According to PBEsol, the (11-20) surface plane of CdSSe2Zn2 in P3m1 (thickness t = 6.0 Å) has an ionization potential of 5.7 eV.
According to PBE, the (010) surface of Lu2InAl2As in Amm2 (8.4 Å film) has a work function of 3.8 eV.
According to PBEsol, the (110) surface of rock-salt LiCl in Fm-3m (10.7 Å film) has a surface energy of 0.4 J/m².
At the PBE+D3(BJ) level, sodium at the calcium position (Na_{Ca}) in cubic perovskite cesium calcium chloride (sublattice concentration 1/7) shows a substitution energy of 4.6 eV.
At the LDA level, the (11-20) surface plane of AlAsInP in R3m (thickness t = 8.1 Å) shows an ionization potential of 5.5 eV.
According to PBE+D3(BJ), a sheet of ZrTiSe4 in P2/m (2 layers) has a mean distance to the nearest neighbour of 2.587 Å, a height between the outermost atoms of 9.207 Å and a mean spacing of the layers of 5.988 Å.
According to r²SCAN+rVV10, the neutral cadmium self-interstitial (Cd_{i}) in Cd3Sc in P63/mmc (Cd-rich limit, 24-atom supercell) (remark: doubtful: it includes the strain energy of another functional's geometry) has a formation energy of 2.1 eV.
At the r2SCAN level, a film, in (100) orientation, of manganese phosphide (approx. thickness 10 Å, B instead of the outermost P) (remark: doubtful) shows a work function of 4.8 eV.
At the SCAN level, a neutral magnesium-site vacancy (V_{Mg}) in cubic perovskite rubidium magnesium fluoride (supercell size: 35 atoms) shows a net spin moment of the cell of 2 μB and a largest spin moment on one atom of 0.173 μB.
At the rev-vdW-DF2 level, a sheet of FeI2 in P-3m1 (2 layers) shows a mean distance to the nearest neighbour of 2.803 Å, a height between the outermost atoms of 9.977 Å and a mean spacing of the layers of 6.731 Å.
According to PBEsol, Nb4Zn3Al6Si3 in Pmm2 has a lattice constant a of 3.705 Å, a lattice constant b of 7.462 Å, a lattice constant c of 8.687 Å, a density of 5.628 g/cm³, a mean distance to the nearest neighbour of 2.623 Å and a mean distance from Zn to its 12 nearest neighbours of 2.770 Å.
At the r2SCAN level, CGe4Si14Sn in P1 shows a mean distance from Sn to its 4 nearest neighbours of 2.547 Å.
At the PBE level, a neutral O vacancy (next to 4 Y) in Y2Ru2O7 in Fd-3m (44-atom cell) (remark: doubtful) shows a density of states within about 0.4 eV of the Fermi level of 0.545 states/eV per atom, a spin polarisation near the Fermi level of -4.15 %, a net spin moment of the cell of 0.553 μB and a largest spin moment on one atom of 1.187 μB.
At the PET-OMat-S (machine-learned potential) level, a two-dimensional crystal of Ga6SSe2Te3 (remark: doubtful: the cell and its end members may not have kept one structure) shows an energy of mixing from Ga2TeSe and Ga2TeS as such sheets of -1.427 meV/atom.
According to PBE, the (110) surface plane of B2 ruthenium aluminide (thickness t = 10.5 Å) (remark: doubtful: it includes the strain energy of another functional's geometry) has a surface energy of 2.2 J/m².
At the PBEsol level, a neutral oxygen-site vacancy (V_{O}) (3-fold site) in monoclinic hafnium dioxide (Hf-rich limit, 24-atom supercell) (remark: doubtful: it includes the strain energy of another functional's geometry) shows a formation energy of 1.3 eV.
Measurements on bulk Mg2Si (Fm-3m) find a smallest direct gap of 2.17 eV (roughly, at 77 K, by reflectivity). At the r²SCAN+D3(BJ) level, the (110) surface plane of β-magnesium silicide (thickness t = 9.0 Å) shows a calculated smallest direct gap of 0.871 eV.
At the r2SCAN level, Tl substituting for Pb in SrPbNb2O6 in Fm-3m (1 in 4) shows a lattice constant a of 8.092 Å and a change in volume per atom of -0.140 %.
At the PBE level, B33 NiTi in Cmcm (remark: doubtful) shows a mean Fermi velocity of 2.055 10⁵ m/s.
At the PBEsol level, Cu3Ni3Sn2 in P-6m2 shows a formation energy of -0.1 eV per atom.
In experiments on Al0.2Ga0.8As (alloy, F-43m), the band gap is 1.76 eV (film, low temperature, -400 mV bias, photocurrent onset). According to HSE06@PBE, the (010) surface plane of AlAs5Ga4 in Cm (thickness t = 8.0 Å) has a calculated smallest direct gap of 1.930 eV.
According to SCAN, iron at the nickel position (Fe_{Ni}) (9-fold site) in Al5Ni2 in P63/mmc (sublattice concentration 1/8) has a density of states within about 0.4 eV of the Fermi level of 0.338 states/eV per atom.
At the PBEsol level, ZrV2N3 in P-3m1 shows a lattice constant a of 3.014 Å, a lattice constant c of 7.274 Å, a density of 6.820 g/cm³, a mean distance to the nearest neighbour of 2.095 Å and a shortest distance between two atoms of 2.067 Å.
According to r2SCAN, the (110) surface plane of Fe2KS3 in Cmcm (thickness t = 6.7 Å) (remark: doubtful) has a surface energy of 0.2 J/m².
According to PET-OMAD-S (machine-learned potential), CdHg3Te4 in P-43m has a shear modulus (Hill average) of 9.73 GPa, a Young's modulus (Hill average) of 26.91 GPa, an energy of mixing from HgTe and CdTe in the F-43m structure of 2.741 meV/atom, a Poisson's ratio (Hill average) of 0.382, a longitudinal speed of sound in a polycrystal of 2.635 km/s and a transverse speed of sound in a polycrystal of 1.150 km/s.
At the PBEsol level, cadmium at the indium position (Cd_{In}) (site 2 of 2) in Ag3Cu3In2 in Pmm2 (dopant: Cd, 12.5%) shows a lattice constant a of 3.343 Å, a lattice constant b of 4.318 Å, a lattice constant c of 8.692 Å, a mean distance from the doped site to its 12 nearest neighbours of 2.856 Å and a change in volume per atom of -0.124 %.
At the r2SCAN level, K4AgAuBi2 in C2/m (remark: doubtful: it includes the strain energy of another functional's geometry) shows a formation energy of -0.5 eV per atom.
At the PBE+D3(BJ) level, HfSe6TiZr in P312 (remark: doubtful) shows a density of states within about 0.2 eV of the Fermi level of 0.155 states/eV per atom.
At the PBEsol+D3 level, Ge3Si3N8 in Pm shows a calculated band gap of 3.2 eV.
According to SevenNet-0+D3(BJ) (machine-learned potential), Ge3N4O2Si in P1 has a formation energy of -0.9 eV per atom.
At the PBEsol level, the (001) surface plane of orthorhombic perovskite strontium hafnate in Pnma (thickness t = 11.5 Å) shows a mean distance to the nearest neighbour of 2.097 Å, a distance between the film's outermost nuclei of 10.39 Å and a shortest distance between two atoms of 1.917 Å.
Experiment gives bulk SiC (3C, F-43m) a smallest direct gap of 6.0 eV (298 K). At the HSE06@PBE level, the (10-10) surface plane of wurtzite silicon carbide (hydrogen-terminated film, 8.0 Å thick) shows a calculated smallest direct gap of 4.194 eV.